We ran rev-vdW-DF2 on monoclinic ZrSn2S4Se2 in Cm (remark: doubtful: the gap is so narrow that the bands may be crossed or inverted) and found that its calculated energy band gap is 0.14 eV.

We ran HSE03 on Rh4NiPtAl6 in I4/mmm and found that its calculated energy band gap is 0.00 eV.

When BeOsGe in I4mm (on the lattice of BeOsSi) is calculated with LAK, the calculated energy band gap is 0.75 eV.

When rhombohedral LiAlSnPbO6 in R3 is calculated with r²SCAN, the calculated energy band gap is 1.78 eV.

When tetragonal Cd2SeO in P-4m2 is calculated with M06-SX, the calculated energy band gap is 0.46 eV.

We ran r2SCAN+rVV10+SOC on trigonal Sn3S2Se2Te2 in P3m1 and found that its calculated energy band gap is 0.00 eV.

When tetragonal RbLiMgS2 in I-4m2 is calculated with HSE06, the calculated energy band gap is 4.35 eV.

When orthorhombic PdAu2Ga in Fmmm is calculated with LDA, the calculated energy band gap is 0.00 eV.

We ran PBEsol+DMFT on rhombohedral PdAuCu2 in R3m and found that its calculated energy band gap is 0.00 eV.

When unstrained PtS2 (P-3m1) is measured, the band gap is 0.95 eV. We ran r2SCANh on hexagonal PtS2 in P6_3mc ((0001) plane strained biaxially by +1.6%) and found that its calculated energy band gap is 1.33 eV.

As measured, MgGeO3 (Pbca) has an optical gap of 5.68 eV (polycrystal, 295 K, diffuse reflectance). We ran HSE06 on rhombohedral MgGeO3 in R32 and found that its calculated energy band gap is 4.95 eV.

We ran DD-PBE0 on monoclinic NaLiH4O2BrI in Pm and found that its calculated energy band gap is 6.40 eV.

In experiments on Mo2S3Se (alloy, P63/mmc), the optical gap is 1.79 eV (1 layer, photoluminescence). We ran rVV10 on Mo2S3Se in Pm and found that its calculated energy band gap is 0.77 eV.

When triclinic MgGaAlS2Te2 in P1 is calculated with HSE06, the calculated energy band gap is 2.74 eV.

In the lab, Cu2InGaTe4 (alloy, I-42d) shows a band gap of 1.27 eV (film, optical absorption). We ran LDA on tetragonal Cu2InGaTe4 in I-4 and found that its calculated energy band gap is 0.90 eV.

When Ag3Co4Si4 in I-43m is calculated with PBEsol, the calculated energy band gap is 0.00 eV.